Calculations on Sn₂Ge₂Si₃ (R3m, #160) (biaxial ε_∥ = -1.6%, (0001) plane) with DFT-r2SCAN yield a volume of 24 Å³/atom.

Calculations on Ga₃Al₄As₄Sb₃ (R3m, #160) with DFT-r2SCAN yield a lattice constant a of 4.155 Å, a lattice constant c of 71.40 Å, a density of 4.584 g/cm³ and a mean distance to the nearest neighbour of 2.502 Å.

Calculations on Ni₃AgCuGa₃ (Pmm2, #25) (biaxial ε_∥ = -1.5%, (100) plane) with PET-MAD-S 1.6 (machine-learned potential) yield a volume of 13 Å³/atom.

Calculations on Ga5Al3As8 (R3m) (R3m order with 12% unlike pairs) with WC yield a computed band gap of 0.8 eV.

With PET-OMat-S (machine-learned potential), we obtain for Co₃AuSn₆ (R-3m, #166) a shear modulus (Hill average) of 35.28 GPa, a Young's modulus (Hill average) of 93.91 GPa, an elastic constant C11 of 134.5 GPa, an elastic constant C12 of 68.10 GPa, an elastic constant C13 of 72.19 GPa and an elastic constant C33 of 139.5 GPa.

Calculations on Mo3Re5 (P4/mmm) with PET-OMat-S (machine-learned potential) yield a shear modulus (Hill average) of 95.04 GPa, a Young's modulus (Hill average) of 258.0 GPa, an elastic constant C11 of 399.0 GPa, an elastic constant C12 of 250.2 GPa, an elastic constant C13 of 253.5 GPa and an elastic constant C33 of 404.0 GPa.

With PET-OMAD-S (machine-learned potential), we obtain for Cs₂AgSiBr₅Cl (I4mm, #107) an energy of formation of -1.2 eV/atom.

With DD-r²SCANH, we obtain for C2H8INOGe (P-1) (at 4.5 GPa) a computed band gap of 5.3 eV.

Calculations on Sr2ErPt4Si3 (P-4m2) with DFT-PBEsol yield a net moment of 0.3 μB/atom.

Calculations on HfPd (P4/nmm, #129) (biaxial ε_∥ = -1.5%, (110) plane) with optB88-vdW yield a computed band gap of 0.0 eV.

Calculations on TaNb₂VN₄ (Pmm2, #25) (under an applied pressure of 3 GPa) with LAK yield a volume of 10 Å³/atom.

With DFT (LDA), we obtain for Co₄PtNi₃ (C2/m, #12) (remark: doubtful: it includes the strain energy of another functional's geometry) an energy of formation of 0.0 eV/atom.

Calculations on LuS₂ (C2/m, #12) with DFT-r2SCAN yield a computed smallest direct gap of 2.446 eV.

With OFR2, we obtain for NbS₂ (R-3m, #166) (+4.5% [1-100] uniaxial strain, lateral dimensions fixed) a density of states within about 0.2 eV of the Fermi level of 0.682 states/eV per atom and a mean Fermi velocity of 3.981 10⁵ m/s.

Calculations on Ag₂CuSnTe₄ (C2, #5) with DFT-PBEsol yield a density of states within about 0.4 eV of the Fermi level of 0.441 states/eV per atom and an energy relative to the I-42m order of -7.515 meV/atom.

With DFT-r2SCAN, we obtain for AgAlS₂ (Amm2, #38) (same cell size and shape as AgAlSe₂) (remark: doubtful: a control may not isolate what it is meant to, or may not be quite as described) a median energy of the optical transitions of 5.957 eV.

Calculations on Pt₄S₅Te₃ (Pm, #6) ([100]–[010] shear strain: +1.5%) with HSE06+D3(BJ) yield a density of states within about 0.4 eV of the Fermi level of 0.140 states/eV per atom.

Calculations on TiNb2Mn3 (P4/mmm) (+2.4% uniaxial strain along [001]) with DFT-r2SCAN yield a density of states within about 0.2 eV of the Fermi level of 0.527 states/eV per atom, a spin polarisation near the Fermi level of -46.57 %, a largest spin moment on one atom of 0.655 μB, an energy relative to the unstrained cell of 8.043 meV/atom and a uniaxial stress, positive in tension of 7.553 GPa.

Calculations on CaTiO3 (I4/m) (on the lattice of PbTiO3) with DFT-r2SCAN yield a hole mass (harmonic mean over directions) of 2.160 m_e.

Calculations on CrB-type VB (Cmcm, #63) (uniaxial strain ∥ [100]: -0.75%) with SevenNet-0 (machine-learned potential) yield a volume of 9 Å³/atom. As measured, unstrained VB (Cmcm) has a volume of 9.16 Å³/atom (295 K, diffraction).

With EV93, we obtain for YbI2 (Pnnm) (+1.8% shear strain between [001] and [100]) an onset of strong absorption (10 per μm) of 5.050 eV, a reflectance at 589 nm of 11.29 %, a refractive index at 589 nm of 2.012, an extinction coefficient at 589 nm of 0.000, a refractive index at 193 nm of 2.392 and an extinction coefficient at 193 nm of 1.607.

With DFT-PBEsol, we obtain for PtPdGeSi (Pm) (-2% uniaxial strain along [001]) a volume of 15 Å³/atom.

With HISS, we obtain for Tl₂MnSiS₄ (I-42m, #121) a hole mass (harmonic mean over directions) of 0.697 m_e and a largest spin moment on one atom of 4.545 μB.

With DFT-PBEsol, we obtain for NiAuSn₂ (P2₁/m, #11) a density of states within about 0.2 eV of the Fermi level of 0.337 states/eV per atom.